Computed values

| Formula | Space group | System | expt. | Theory | Remark | Result |
|---|---|---|---|---|---|---|
| AgCuSn | I4/mmm, no. 139 | - | - | GGA-PBEsol | - | density of states within about 0.2 eV of the Fermi level 0.332 states/eV per atom |
| C15 ZrFe2 | Fd-3m | -0.75% uniaxial strain along [110] | unstrained ZrFe2 (C15 Laves, Fd-3m): density 7614 kg/m³ (polycrystal, X-ray density) | GGA-PBEsol | - | density 8.106 g/cm³; mean distance to the nearest neighbour 2.582 Å; shortest distance from Zr to its first shell of neighbours 2.860 Å; longest distance from Zr to its first shell of neighbours 3.006 Å; mean transverse strain 0.226 % |
| Zr<sub>4</sub>CN<sub>3</sub> | Pmmm, no. 47 | pressure: 3 GPa | - | GGA-PBEsol | - | density of states within about 0.4 eV of the Fermi level 0.292 states/eV per atom |
| FeCo<sub>3</sub>O<sub>8</sub> | R-3, no. 148 | - | - | GGA-PBE | - | density of states within about 0.4 eV of the Fermi level 0.666 states/eV per atom; spin polarisation near the Fermi level 10.07 %; largest spin moment on one atom 1.243 μB |
| gamma′-TaCo<sub>3</sub> | - | ε<sub>biax</sub> = -0.75% in the (110) plane | unstrained TaCo3 (Pm-3m): volume 12.36 Å³/atom (diffraction) | BLYP | - | volume 12.4 Å³ per atom |
| NiFe2 | Fm-3m | - | - | GGA-PBEsol | without LO-TO splitting | top optical phonon 274 cm⁻¹ |
| rock-salt PbTe | Fm-3m | - | volume 29.18 Å³/atom (diffraction) | SCAN | - | volume 34.1 Å³ per atom |
| K<sub>2</sub>PtF<sub>4</sub> | I4/mmm, no. 139 | - | - | GGA-PBEsol | - | volume 17.8 Å³ per atom |
| ZrTiN<sub>2</sub> | R-3m, no. 166 | - | - | GGA-PBEsol | - | volume 10.6 Å³ per atom |
| rutile TiO<sub>2</sub> | - | [001] axis strained uniaxially by +1% | unstrained TiO2 (P42/mnm): volume 10.39 Å³/atom (300 K, diffraction) | MACE-MPA-0 (machine-learned potential) | - | volume 10.7 Å³ per atom |
| SbB<sub>5</sub>P<sub>6</sub> | Amm2, no. 38 | - | - | PBE+D3(BJ) | - | energy of formation 0.43 eV per atom |
| Ir<sub>2</sub>GeSi | P2<sub>1</sub>/m, no. 11 | - | - | PET-OMat-S (machine-learned potential) | - | lowest optical phonon at the zone centre (negative if imaginary) 80.14 cm⁻¹ |
| trigonal Te | - | +3.6% strain along [0001], no Poisson relaxation | - | SevenNet-l3i5+D3(BJ) (machine-learned potential) | doubtful: it relaxed to a cell whose proportions differ from the given one's by over 8% | energy relative to the unstrained cell 7.199 meV/atom; uniaxial stress, positive in tension 0.917 GPa |
| TiBiRu<sub>2</sub>O<sub>6</sub> | R3, no. 146 | - | - | GGA-PBEsol | - | density of states within about 0.2 eV of the Fermi level 0.698 states/eV per atom |
| MoCo<sub>2</sub> | Fd-3m, no. 227 | ε<sub>biax</sub> = +2.4% in the (001) plane | - | LDA | - | net moment 0.00 μB per atom |
| Li<sub>3</sub>Al<sub>2</sub>Bi<sub>2</sub> | C2/m, no. 12 | ε<sub>biax</sub> = -0.8% in the (100) plane | - | GGA-PBEsol | - | volume 22.7 Å³ per atom |
| HfCo<sub>6</sub>Ge<sub>3</sub>Si<sub>3</sub> | P-6m2, no. 187 | - | - | r²SCAN | - | density 8.717 g/cm³; mean distance to the nearest neighbour 2.369 Å; lattice constant a 4.932 Å; lattice constant c 7.545 Å; mean distance from the Hf site to its 20 nearest neighbours 2.961 Å |
| 3C-SiC | - | ε<sub>biax</sub> = -1% in the (001) plane | unstrained SiC (3C, F-43m): density 3.21 g/cm³ | GGA-PBEsol | - | density 3.258 g/cm³; mean distance to the nearest neighbour 1.879 Å; shortest distance from Si to its first shell of neighbours 1.879 Å; longest distance from Si to its first shell of neighbours 1.879 Å; strain normal to the (001) plane 0.695 % |
| ZrS | P6<sub>3</sub>/mmc, no. 194 | - | - | MACE-MPA-0 (machine-learned potential) | without LO-TO splitting | top optical phonon 332 cm⁻¹ |
| MgCu<sub>2</sub> | I4/mmm, no. 139 | +3% strain along [100], no Poisson relaxation | - | GGA-PBE | - | density of states within about 0.2 eV of the Fermi level 0.324 states/eV per atom; mean Fermi velocity 10.47 10⁵ m/s; uniaxial stress, positive in tension 2.127 GPa |
| VFe<sub>5</sub>O<sub>8</sub> | C2/m, no. 12 | - | - | r²SCAN | - | net moment 0.33 μB per atom |
| HCoS<sub>2</sub> | Cmcm, no. 63 | - | - | r²SCAN | - | density of states within about 0.2 eV of the Fermi level 0.182 states/eV per atom |
| NbMo<sub>3</sub>S<sub>8</sub> | Pmm2, no. 25 | ε<sub>biax</sub> = -2.4% in the (010) plane | - | GFN1-xTB (tight binding) | doubtful: it relaxed to a cell whose proportions differ from the given one's by over 8% | calculated band gap 0.00 eV |
| CsFeS<sub>2</sub> | Immm, no. 71 | [010] axis strained uniaxially by +1% | - | r²SCAN | - | net moment 0.00 μB per atom |
| HfV5CN5 | P3m1 | -1.2% biaxial strain in the (0001) plane | - | GFN1-xTB (tight binding) | doubtful: it relaxed to a cell whose proportions differ from the given one's by over 8% | energy relative to the unstrained cell 2.252 meV/atom; mean in-plane stress, positive in tension -4.172 GPa |
| Mg<sub>2</sub>CdZnO<sub>4</sub> | P4/mmm, no. 123 | [110] axis strained uniaxially by +2% | - | PET-OMat-S (machine-learned potential) | - | energy relative to the unstrained cell 2.543 meV/atom; uniaxial stress, positive in tension 3.702 GPa |
| CsK3Cl4 | Pm-3m | +0.8% biaxial strain in the (001) plane | - | HSE | - | calculated smallest direct gap 5.756 eV |
| WN | P6<sub>3</sub>mc, no. 186 | - | WN (P-6m2): volume 10.23 Å³/atom (diffraction) | GGA-PBE | - | volume 11.9 Å³ per atom |
| Ca<sub>2</sub>TiNbO<sub>6</sub> | P4/mmm, no. 123 | - | - | GGA-PBE | - | density 4.248 g/cm³; mean distance to the nearest neighbour 2.111 Å; lattice constant a 3.955 Å; lattice constant c 7.920 Å; mean distance from the Ca site to its 12 nearest neighbours 2.802 Å |
| CrNO<sub>4</sub> | Cmcm, no. 63 | - | - | LDA | doubtful: it includes the strain energy of another functional's geometry | energy of formation -1.14 eV per atom |
| CsPbI<sub>3</sub> | Pm-3m, no. 221 | - | - | BLYP | - | Poisson's ratio (Hill average) 0.302; longitudinal speed of sound in a polycrystal 2.145 km/s; transverse speed of sound in a polycrystal 1.143 km/s; elastic Debye temperature 98.92 K |
| SiSn | P6<sub>3</sub>mc, no. 186 | initial symmetry P63mc, configuration 1 | - | PET-MAD-S 1.6 (machine-learned potential) | - | energy relative to the R3m structure 0.46 meV/atom |